Simulation summary

| crystal | symmetry | case | theory | remark | calculated band gap [eV] | experiment |
|---|---|---|---|---|---|---|
| AlB3P4 | C2/m | - | r²SCAN+D3(BJ) | - | 0.00 | - |
| EuTiO3 | Pm-3m | at a pressure of 12 GPa | SCAN | - | 0.00 | - |
| LaYbAl2O6 | P-3m1 | using the YYbAl2O6 cell parameters | DFT-PBEsol | 4f levels left out | 3.81 | - |
| half-Heusler ErNiSb | - | - | PBE+U | doubtful: the gap is so narrow that the bands may be crossed or inverted | 0.14 | - |
| MgZnO2 | P3m1 | +1% biaxial strain in the (0001) plane | PW91 | - | 1.72 | MgZnO2 (alloy, P63mc): band gap = 4.5 eV (film) |
| CaMgTe2 | P3m1 | +3.6% biaxial strain in the (0001) plane, other dimensions held | GLLB-SC | - | 4.21 | - |
| In5GaN6 | P3m1 | -1% uniaxial strain parallel to [0001] | hybrid DFT (HSE06) | - | 0.78 | - |
| cubic double perovskite Ba2AgO6I | - | at a pressure of 12 GPa | hybrid DFT (HSE06) | - | 0.86 | - |
| W2MoO9 | Cmmm | - | HSE06@PBE | - | 1.83 | - |
| BaInAs | I41md | - | DFT-PBE | - | 0.00 | - |
| SnSi7Ge8 | Cm | (100)-plane biaxial strain: +1.2% | HSE06@PBE | - | 0.79 | - |
| TaVO5 | Pm | - | rev-vdW-DF2 | - | 0.55 | - |
| perovskite RbMnF3 | Pm-3m | -4.5% biaxial strain in the (001) plane, other dimensions held | PBE+U | - | 4.21 | - |
| ZrGeTe4 | Cmc21 | +2.25% shear strain between [100] and [001] | HSE06@PBE | - | 0.70 | unstrained ZrGeTe4 (Cmc21): band gap = 0.5 eV (photoresponse onset) |
| ZrVMoSi6 | P2 | (001)-plane biaxial strain: +1.6% | DFT-PBEsol | - | 0.00 | - |
| MgCdHf2O6 | R3 | shear strain of +2.25% between the [0001] and [11-20] directions | PBE0@PBE | - | 6.02 | - |